titanite-type CaSi2O5 [C2/c] / r²SCAN+D4 / volume: 10 Å³/atom; vs expt.: volume = 10.00 Å³/atom (diffraction)
trigonal EuCd2P2 [P-3m1] / rVV10 / volume: 24 Å³/atom
cubic LiCu3TiS4 [P-43m] / LAK / volume: 19 Å³/atom
Os2Si3 [Pbcn] / LAK / volume: 14 Å³/atom; vs expt.: volume = 13.74 Å³/atom (diffraction)
hcp Cd [P63/mmc] / r²SCANh / volume: 22 Å³/atom; vs expt.: volume = 21.59 Å³/atom (diffraction)
tetragonal perovskite BaTiO3 / revTPSS / volume: 13 Å³/atom; vs expt.: volume = 12.85 Å³/atom (diffraction)
β-LiAl / r2SCAN / volume: 16 Å³/atom
CsCl-type CsBr [Pm-3m] / r²SCAN+rVV10, at 300 K with vibrations / volume: 40 Å³/atom
BaZnF4 [Cmc21] / LAK / volume: 15 Å³/atom; vs expt.: volume = 14.87 Å³/atom (200 K, diffraction)
monoclinic Re4Si7 [Cm] / HSE06 / volume: 14 Å³/atom
braunite (Mn7SiO12) / rev-vdW-DF2 / volume: 10 Å³/atom; vs expt.: volume = 10.38 Å³/atom (diffraction)
monoclinic Tl2BiP2S7 [C2/c] / RPBE (remark: it relaxed far from the starting structure) / volume: 32 Å³/atom; vs expt.: volume = 25.30 Å³/atom (175 K, diffraction)
orthorhombic NaBF4 / revPBE / volume: 14 Å³/atom; vs expt.: volume = 12.11 Å³/atom (diffraction)
LiSrAlF6 [P-31c] / HSE06 / volume: 13 Å³/atom
marcasite FeTe2 [Pnnm] / r2SCAN / volume: 21 Å³/atom; vs expt.: volume = 21.44 Å³/atom (diffraction)
orthorhombic KNb3O8 [Cmcm] / PBE / volume: 16 Å³/atom; vs expt.: volume = 14.91 Å³/atom (diffraction)
ZrW2O8 [P213] / BLYP / volume: 19 Å³/atom; vs expt.: volume = 17.44 Å³/atom (diffraction)
chalcopyrite ZnSiAs2 / revPBE+D3 / volume: 21 Å³/atom
orthorhombic CrB / r²SCAN+D4 / volume: 8 Å³/atom; vs expt.: volume = 8.55 Å³/atom (diffraction)
Ag [Fm-3m] / SCAN / volume: 17 Å³/atom; vs expt.: volume = 17.06 Å³/atom (diffraction)
alpha-ThC2 [C2/c] / vdW-DF2 / volume: 17 Å³/atom; vs expt.: volume = 14.69 Å³/atom (diffraction)
alpha-Cd3As2 [I41/acd] / revPBE+D3 / volume: 25 Å³/atom; vs expt.: volume = 25.36 Å³/atom (100 K, diffraction)
Cs2SnP2Se6 [P21/c] / AM05 / volume: 35 Å³/atom; vs expt.: volume = 32.97 Å³/atom (293 K, diffraction)
perovskite HoCoO3 / LAK / volume: 10 Å³/atom; vs expt.: volume = 10.27 Å³/atom (diffraction)